## Na2CrFeF6 [C2/m]
CHGNet 0.3.0 (machine-learned potential) results
volume: 12.4 Å³/atom

## VAu4 [I4/m]
DFT (PBE) results
volume: 17.2 Å³/atom

## TaCrN₂ [P4/mmm, No. 123], (001) plane strained biaxially by +4.5%
SevenNet-l3i5 (machine-learned potential) results
volume: 10.6 Å³/atom

## Cr3AlB6O15 [R3]
PBE+U results
volume: 10.9 Å³/atom

## hexagonal FeTe [P6₃/mmc, No. 194]
DFT (PBEsol) results
volume: 17.3 Å³/atom
experiment: volume 17.67 Å³/atom (diffraction)

## ordered Si₀.₅Sn₀.₅ [Cm, No. 8], under uniaxial strain of -1% in the [010] direction
GFN1-xTB (tight binding) results
volume: 26.7 Å³/atom

## Hf₄ZrCN₄ [Imm2, No. 44], (001) plane strained biaxially by -2.4%
DFT (PBEsol) results
volume: 11.2 Å³/atom

## MoWSSe3 [P3m1]
GFN1-xTB (tight binding) results
remark: doubtful: it relaxed to a cell whose proportions differ from the given one's by over 8%
volume: 18.7 Å³/atom